Computed values

We ran GGA-PBEsol on ordered Hf0.5Zr0.5TaW (Pmma) and found that its volume is 18.7 Å³ per atom.
When ZrNbSn2S4Se4 (P3m1) is calculated with rev-vdW-DF2, the volume is 23.7 Å³ per atom.
When zincblende magnesium sulfide is calculated with HSE06@PBE, the computed band gap is 4.36 eV.
When Hf3SnO8 (P-4m2) is calculated with r²SCAN, the volume is 11.1 Å³ per atom.
When zincblende beryllium selenide is calculated with LDA, the volume is 16.4 Å³ per atom.
When ordered MgSn0.5Si0.5O3 (R3) (+1.5% biaxial strain in the (0001) plane) is calculated with PBEsol+D3(BJ) (remark: doubtful), the hole mass (harmonic mean over directions) is 2.262 m_e.
We ran GFN1-xTB (tight binding) on 2H-SiC (P63mc) (+3% biaxial strain in the (0001) plane, other dimensions held) and found that its energy relative to the unstrained cell is 30.82 meV/atom and its mean in-plane stress, positive in tension is 13.65 GPa.
We ran r²SCAN on ordered Sc0.5In0.5N (P4/mmm) and found that its elastic constant C33 is 317.3 GPa, its elastic constant C44 is 140.7 GPa, its Poisson's ratio (Hill average) is 0.236, its longitudinal speed of sound in a polycrystal is 7.548 km/s, its transverse speed of sound in a polycrystal is 4.435 km/s and its elastic Debye temperature is 637.2 K.
We ran PBE+D3(BJ) on HfTiCl8 (P2) and found that its energy of formation is -1.80 eV per atom.
When In6N5P (Cm) is calculated with GFN1-xTB (tight binding), the lowest optical phonon at the zone centre (negative if imaginary) is 44.74 cm⁻¹.
We ran GGA-PBE on GeSiCSn (P3m1) and found that its volume is 19.0 Å³ per atom.
We ran GGA-PBEsol on TiWN (Cm) and found that its energy of formation is -1.01 eV per atom.
We ran GGA-PBE on cubic perovskite SrNbO3 (at 5 GPa) and found that its lattice constant a is 4.025 Å, its density is 5.819 g/cm³, its mean distance to the nearest neighbour is 2.179 Å and its shortest distance from Nb to another atom is 2.013 Å. Experiment gives SrNbO3 (cubic perovskite, Pm-3m) at ambient pressure a = 4.023 Å.
When ScFeO3 (R3c) is calculated with WC, the density of states within about 0.2 eV of the Fermi level is 0.712 states/eV per atom, the spin polarisation near the Fermi level is -48.50 % and the largest spin moment on one atom is 2.034 μB. Experimentally, ScFeO3 (R3c) has an ordered moment of 3.71 μB (for Fe, 5 K, neutron powder diffraction).
We ran r2SCAN+rVV10 on ordered Sn0.75Si0.75Ge0.5C (P3m1) and found that its lattice constant a is 3.375 Å, its lattice constant c is 20.55 Å, its density is 5.193 g/cm³ and its mean distance to the nearest neighbour is 2.072 Å.
We ran PBE+U on GdNiHg2Ga2 (Cmcm) and found that its net moment is 1.21 μB per atom.
When zirconium disulfide (ZrS2) (Pa-3) is calculated with AM05 (remark: doubtful: it includes the strain energy of another functional's geometry), the energy relative to the P42/nmc structure is 76.02 meV/atom.
We ran GGA-PBEsol on ordered Zr0.5Hf0.25Ti0.25O2 (Immm) and found that its longest distance from Zr to its first shell of neighbours is 2.106 Å.
When Au3AgIn (P3m1) (+1% biaxial strain in the (0001) plane) is calculated with PBE+D3, the volume is 20.6 Å³ per atom.
We ran r²SCAN on Sn3SeTe2 (P-3m1) and found that its volume is 30.5 Å³ per atom.
When hcp Fe (P63/mmc) is calculated with GGA-PBE (remark: doubtful), the density of states within about 0.2 eV of the Fermi level is 1.280 states/eV per atom and the mean Fermi velocity is 3.591 10⁵ m/s.
We ran GGA-PBE on Ag11CuSn4 (Fmm2) (+3% biaxial strain in the (010) plane) and found that its volume is 19.7 Å³ per atom.
We ran GGA-PBEsol on CdZnTe2 (P3m1) and found that its volume is 31.0 Å³ per atom.
When Si2CO6 (C2) (-1% uniaxial strain along [010]) is calculated with GGA-PBE, the hole mass (harmonic mean over directions) is 2.801 m_e, the energy relative to the unstrained cell is 0.545 meV/atom and the uniaxial stress, positive in tension is -1.279 GPa.
We ran GGA-PBE on Pb2LaNbO6 (C2/m) (-0.5% biaxial strain in the (010) plane) and found that its volume is 15.8 Å³ per atom.
We ran GGA-PBE on PtNi3Si8 (P4/mmm) and found that its computed band gap is 0.00 eV.
When SnPtSe4 (P2/m) (-0.5% biaxial strain in the (100) plane) is calculated with r2SCAN+D3(BJ), the lattice constant a is 5.800 Å, the lattice constant b is 3.762 Å, the lattice constant c is 6.485 Å, the density is 7.391 g/cm³, the mean distance to the nearest neighbour is 2.548 Å and the shortest distance from Sn to its first shell of neighbours is 2.666 Å.
When Ba2LaAg3O6 (P4/mmm) is calculated with SevenNet-l3i5 (machine-learned potential) (remark: without LO-TO splitting), the top optical phonon is 614 cm⁻¹.
When Li8S3O (Pm-3m) (+1.5% biaxial strain in the (001) plane) is calculated with GGA-PBE, the density is 1.670 g/cm³, the mean distance to the nearest neighbour is 2.286 Å, the shortest distance from S to its first shell of neighbours is 2.434 Å, the longest distance from S to its first shell of neighbours is 2.441 Å and the strain normal to the (001) plane is -0.510 %.
When PdNi2ZnSb4 (P2/m) is calculated with GGA-PBE, the lattice constant a is 5.317 Å, the lattice constant b is 4.141 Å, the lattice constant c is 7.204 Å, the density is 8.127 g/cm³, the mean distance to the nearest neighbour is 2.638 Å and the β of the conventional cell is 90.55 °.
When MAX-phase V2GaN is calculated with r2SCAN+rVV10, the density of states within about 0.2 eV of the Fermi level is 0.733 states/eV per atom.
When ordered Cd0.4Zn0.6S0.6Se0.4 (R3m) (+3% uniaxial strain along [0001]) is calculated with r²SCAN, the energy relative to the unstrained cell is 5.995 meV/atom and the uniaxial stress, positive in tension is 2.907 GPa.